Computed values

ScPt7 (Fm-3m) was studied in r2SCAN, where its electron-phonon coupling constant λ equals 0.382 and its electrons' mean free path at 300 K equals 6.176 nm.
Within SevenNet-0 (machine-learned potential), monoclinic BaBi2O3S3 (Cm, monoclinic) is found to have a formation energy of -0.82 eV/atom.
Within PET-OMat-S (machine-learned potential), monoclinic BeCd3STe3 (Cm, monoclinic) is found to have a volume of 29.6 Å³/atom.
NiSi2 (Cmce) was studied in TM, where its volume equals 12.5 Å³/atom. As measured, NiSi2 (Fm-3m) has a volume of 13.17 Å³/atom (diffraction).
Within PBEsol, hexagonal La-Co-Zn compound LaCoZn (P-6m2, hexagonal) (lattice parameters set to LaIrZn values) is found to have a lowest optical phonon at the zone centre (negative if imaginary) of 84.75 cm⁻¹.
Within r2SCAN, SrPb3S4 (R-3m) (-0.5% uniaxial strain along [1-100]) is found to have a lowest optical phonon at the zone centre (negative if imaginary) of 33.16 cm⁻¹.
rhombohedral LuGaAl2O6 (lutetium gallium aluminum oxide) (R3m, rhombohedral) was studied in PBEsol, where its volume equals 10.5 Å³/atom.
rhombohedral ordered Sn0.5Ge0.5Se0.5Te0.5 (R3m, rhombohedral) (biaxially strained by -1.5% in the (0001) plane) was studied in r2SCAN, where its volume equals 28.0 Å³/atom.